First-principles data

| crystal | space group | case | method | result | experimental value |
|---|---|---|---|---|---|
| F3 Na1 Zn1 | Pnma | - | hybrid DFT (HSE06) | computed min. direct gap 6.30 eV; crystal density 4.07 g/cm³; energy above the lowest-energy combination of other phases -10 meV per atom | - |
| Al1 Mn9 | P4/nmm | - | DFT (r2SCAN) | G 54 GPa; E 131 GPa | - |
| Ba5 Bi3 O1 | I4/mcm | - | hybrid DFT (HSE06) | computed min. direct gap 0.44 eV | - |
| Bi2 Pb1 S4 | R-3m | - | HSE06 with spin-orbit coupling | computed band gap Eg 0.7 eV | - |
| Bi1 C2 Hf3 Pb1 | P2/m | - | DFT (r2SCAN) | E_form -0.8 eV/atom | - |
| AgIn31Sn8S32 | R3 | - | HSEsol | mean atomic volume 26 Å^3/atom | - |
| Ga2 Ta7 | I4/mmm | - | DFT (r2SCAN) | E_form 0.0 eV/atom | - |
| Ru1 Si2 | Cmce | - | r2SCAN+rVV10 | mean atomic volume 14 Å^3/atom | - |
| Ag2 Al2 C1 Ta2 | P-3m1 | - | DFT (r2SCAN) | mean atomic volume 15 Å^3/atom | - |
| Zn6Ni23FeO30 | Cm | - | r2SCAN+U | magnetic moment per atom 0.0 μB/atom | - |
| CdAs2O6 | P-31m | (10-11) surface | band alignment in G0W0 (on r2SCAN's bands) | E_vac − E_VBM at the G0W0 level 9.88 eV; electron affinity χ at the G_0W_0 level 4.96 eV | - |
| Nb15TcC16 | Im-3m | - | DFT (r2SCAN) | mean atomic volume 11 Å^3/atom | - |
| Cd1 O6 Pb1 Te1 | C2 | - | DFT (r2SCAN) | G 46 GPa; E 124 GPa | - |
| Ge5 Zr6 | Ibam | - | DFT (r2SCAN) | G 78 GPa; E 195 GPa | - |
| B2 Ir3 La1 | P6/mmm | - | r2SCAN+rVV10 | mean atomic volume 14 Å^3/atom | volume 13.82 Å³/atom (diffraction) |
| K1 La7 Pt2 Rh2 Te6 | P-3m1 | - | r2SCAN+rVV10 | G 20 GPa; E 55 GPa | - |
| Ga3 Rb1 | I-4m2 | - | r2SCAN+rVV10 | G 30 GPa; E 72 GPa | - |
| Al35O3N33 | P3m1 | - | DFT (r2SCAN) | B0 200 GPa | - |
| CdGa2Al2SiSb6 | I-42d | - | r2SCAN+rVV10 | E_form -0.1 eV/atom | - |
| Ge1 Mo2 Nb2 S8(001) slab | Cmce | against: TiO2 | band alignment (HSE06, as a correction to r2SCAN) | CBO vs rutile TiO₂ (HSE06) 1.05 eV; HSE06 valence band offset Ev(rutile TiO₂) − Ev(material) -3.32 eV; limiting carrier injection barrier from rutile TiO₂ (HSE06) -3.32 eV | - |
| VWC2 | P63/mmc | (10-11) surface | DFT (r2SCAN) | E_surf 2.9 J/m² | - |
| Ga1 Ge3 Ni2 | Pn-3m | - | DFT (r2SCAN) | E_form -0.2 eV/atom | - |
| Cu2 Na1 O12 Ta4 | Immm | - | hybrid DFT (HSE06) | mean atomic volume 12 Å^3/atom | - |
| Al1 Co3 Nb3 Sb1 Sn1 | Cm | - | DFT (r2SCAN) | crystal density 7.95 g/cm³; cohesive energy Ec 5.10 eV/atom | - |
| Mg1 O8 Ti1 V2 | C2/m | - | hybrid DFT (HSE06) | mean atomic volume 12 Å^3/atom | - |
| Pt7 Rh1 Ta4 | C2 | - | DFT (r2SCAN) | mean atomic volume 16 Å^3/atom | - |
| Fe3 Si1 | Pm-3m | - | DFT (r2SCAN) | mean atomic volume 12 Å^3/atom | Fe3 Si1 (Fm-3m): volume 11.24 Å³/atom (diffraction) |
| Al1 As2 Ga1 O8 | P-1 | - | r2SCAN+rVV10 | G 141 GPa; E 356 GPa | - |
| O6 Sr1 Te1 Zr1 | P312 | - | derived from HSE06, and from the study of self-trapping (r2SCAN, with the carrier's self-interaction removed), with any spin-orbit correction | computed electron polaron level relative to the valence band maximum, with any spin-orbit correction to Eg 2.65 eV | - |
| Cu3Hg3Be3Al2BTe12 | I-4 | - | DFT (r2SCAN) | G 26 GPa; E 66 GPa | - |
| Cs2 Cu1 Se4 Ta1 | P2/c | - | r2SCAN+rVV10 | elongation of the equilibrium morphology 2.14; equilibrium crystal shape (ECS) flatness 1.32; largest {hkl} Wulff area fraction 42 %; weighted surface energy of the Wulff shape 0.27 J/m²; formation energy ΔEf for a 5 nm crystallite -1.077 eV/atom; sphericity of the equilibrium crystal shape 0.82 | - |
| Au1 N2 Re1(201) slab | P4₂/mmc | - | DFT (r2SCAN) | E_surf 0.4 J/m² | - |